Compound	Symmetry	Case	Theory	Remark	Volume [Å³ per atom]	expt.
trigonal ordered Mg0.25Zn0.75O	P3m1, No. 156	+0.5% biaxial strain in the (0001) plane	PBEsol	-	11.9	-
rhombohedral magnesium metagermanate (MgGeO3)	R32, No. 155	at 4 GPa	PBE	-	9.8	MgGeO3 (C2/c) at ambient pressure: volume = 10.88 Å³/atom (293 K, diffraction)
tetragonal GeBi2Se2Te2	I-4m2, No. 119	-	AM05	-	30.4	-
rhombohedral ordered In1.5Ga0.5O3	R3, No. 146	-1% biaxial strain in the (0001) plane	MACE-MPA-0 (machine-learned potential)	-	12.2	-
MnP-type nickel monosilicide	Pnma, No. 62	-	PET-MAD-S 1.6 (machine-learned potential)	-	11.9	volume = 12.09 Å³/atom (diffraction)
orthorhombic SrTiO2Se	Pmm2, No. 25	-	PET-OMat-S (machine-learned potential)	-	18.2	-
monoclinic In4PAs2Sb	Cm, No. 8	-	GFN1-xTB (tight binding)	-	28.2	-
tetragonal Sr2PbTiO6	I4/m, No. 87	-	MACE-MPA-0+D3(BJ) (machine-learned potential)	-	13.4	-
CdO	P63/mmc	-	PBE+D3(BJ)	-	18.4	CdO (Fm-3m): volume = 12.94 Å³/atom (diffraction)
YInN2	C2/m	+2% uniaxial strain along [100]	PBEsol	-	13.6	-
cubic barium metatitanate	-	started as Pmmm	SevenNet-0 (machine-learned potential)	-	13.1	volume = 13.14 Å³/atom (298 K, diffraction)
orthorhombic CaSn	Cmcm, No. 63	-	PBE	-	30.8	-
tetragonal Pb2CuHgO4	P4/mmm, No. 123	-	r²SCAN	-	16.5	-
trigonal PdFe	P-3m1, No. 164	-	PET-OMat-S (machine-learned potential)	-	13.9	-
TmHg	Pm-3m	-	PET-OMat-S (machine-learned potential)	-	24.8	volume = 23.96 Å³/atom (diffraction)
cubic Cr3InN	Pm-3m, No. 221	-	PBE	-	12.1	-
monoclinic ScCu3In2O6	C2/m, No. 12	+0.8% biaxial strain in the (001) plane	PET-OMat-S (machine-learned potential)	-	14.0	-
monoclinic GeSi2N4	P21/m, No. 11	+1% biaxial strain in the (001) plane	LDA	-	11.0	-
tetragonal Sr2TiN2Br2	I4/mmm, No. 139	+1.6% uniaxial strain along [001]	PBE	-	22.0	-
Hf2ZrTiO8	Pm	-	PET-MAD-S 1.6 (machine-learned potential)	-	11.3	-
rutile HfO2	P42/mnm	-	r²SCAN	doubtful: two programs disagree under PBEsol	12.4	HfO2 (P21/c): volume = 11.53 Å³/atom (diffraction)
Ba2ZrTiO6	Pmm2	-	PBE	-	14.3	-
orthorhombic Ga3AlN2As2	Cmm2, No. 35	-1% biaxial strain in the (001) plane	MACE-MPA-0 (machine-learned potential)	doubtful: it relaxed to a cell whose proportions differ from the given one's by over 8%	16.4	-
hexagonal Zr6NiTe2	P-62m, No. 189	-2.4% biaxial strain in the (10-10) plane	LDA	-	19.6	-
R8 germanium	-	-	PET-OMAD-S (machine-learned potential)	-	20.4	Ge (Fd-3m): volume = 22.64 Å³/atom (298 K, diffraction)
monoclinic ordered In0.6Ga0.4	C2/m, No. 12	-	PBE	-	23.9	-
cubic perovskite potassium trifluoroferrate(II)	-	-	LDA	not the ground state	12.9	volume = 13.98 Å³/atom (diffraction)
tetragonal PbMoO2S	P4/mmm, No. 123	-	PBEsol	-	15.3	-
tetragonal SrCaZr2O6	P4/mmm, No. 123	-	rigid-ion Morse (force field)	-	14.2	-
hexagonal BeHfSi	P63/mmc, No. 194	-	PBEsol	-	13.8	-
trigonal In2AlP2As	P3m1, No. 156	at 1.5 GPa	PBEsol	-	24.0	-
rhombohedral ordered InP0.75As0.25	R3m, No. 160	+2% biaxial strain in the (0001) plane	PBE+D3(BJ)	-	27.3	-